[DFT-HSE06] LaFeO3 (R-3c), (11-20) surface, 5.4 Å film: net spin moment = 1.00 Bohr magnetons per atom
[MGGAC] Fe3Si (Fm-3m), Cu_Si defect, 1 in 8: DOS within ~0.4 eV of EF = 0.747 states/eV per atom, spin polarisation of the electronic states near the Fermi level = -47.85 %, cell spin magnetic moment = 54.06 μ_B, maximum local spin moment = 2.581 μ_B
[SOGGA] La2Pd2Au3 (C2/m), (001) surface plane, 13.4 Å film: DOS within ~0.2 eV of EF = 0.553 states/eV per atom
[DFT-r2SCAN] CaMnSb2 (P4/nmm), (100) surface plane, 8.6 Å film (remark: not the ground state): DOS within ~0.2 eV of EF = 0.490 states/eV per atom, spin polarisation of the electronic states near the Fermi level = 37.38 %, maximum local spin moment = 3.518 μ_B
[DFT-r2SCAN] MgCd2Zn2S5 (Cm): directionally averaged hole effective mass (harmonic mean) = 0.500 m_e
[DFT-PBEsol] Au2InSn, (11-20)-oriented film, about 8 Å thick (on the ordered crystal's own axes): a-axis lattice constant = 6.775 Å, cell parameter along the b axis = 7.132 Å, mean distance to the closest neighbouring atom = 2.750 Å, thickness between the outermost atoms = 5.400 Å
[DFT-HSE06] Th5Pb3 (P6_3/mcm), Mg_Pb defect, 1 in 12: substitution energy = 1.93 eV
[DFT-HSE06] Ti3Ni (Cmcm), (001) surface, 8.2 Å film (remark: doubtful: it includes the strain energy of another functional's geometry): surface energy γ = 2.21 J m⁻²
[rev-vdW-DF2] HfBiTe (R-3m), ultrathin sheet, 1 layer: formation enthalpy = -0.30 eV/atom
[r2SCAN+rVV10] CsScS2 (P6_3/mmc), (11-20) surface plane, 5.7 Å film: calculated smallest valence-to-conduction band gap at the same k-point = 1.774 eV
[DSH] tausonite (SrTiO3): calculated widest band gap in the vicinity of the Fermi level = 4.148 eV, calculated energy gap between occupied and unoccupied states = 4.148 eV; vs experimental value: band gap 3.2 eV (powder, photoelectrochemical photocurrent spectrum)
[rev-vdW-DF2] HfTaSi (P4/nmm) (remark: doubtful: it includes the strain energy of another functional's geometry): formation enthalpy = -0.64 eV/atom